Computed values

At the SevenNet-l3i5 (machine-learned potential) level, TaNbAsP [Pmm2] shows a lowest optical phonon at the zone centre (negative if imaginary) of 62.62 cm⁻¹.
At the WC level, BaAlCuAs2 (barium aluminum copper arsenide) [I-4m2] shows a density of states within about 0.2 eV of the Fermi level of 0.123 states/eV per atom.
According to rVV10, ZrTi2S3Se3 [P3m1] has a volume of 22 Å³ per atom.
According to r2SCAN+rVV10, Sr2HgI4 (strontium mercury iodide) [R-3m] (at the lattice parameters of Ca2HgI4) has a lowest optical phonon at the zone centre (negative if imaginary) of 20.74 cm⁻¹.
At the PET-MAD-S 1.6 (machine-learned potential) level, AgInSiSe4 [I-4] shows a volume of 26 Å³ per atom.
At the rVV10 level, SnTeSe4 [C2/m] shows a formation energy of -0.1 eV per atom.
According to LDA, Mn3Sn intermetallic [P4mm] has a volume of 13 Å³ per atom. In experiments on Mn3Sn (P63/mmc), the volume is 15.77 Å³/atom (diffraction).
According to HSE12, Au6AgPd [Cmmm] (on the lattice of Au6LiAg) has a density of states within about 0.2 eV of the Fermi level of 0.248 states/eV per atom.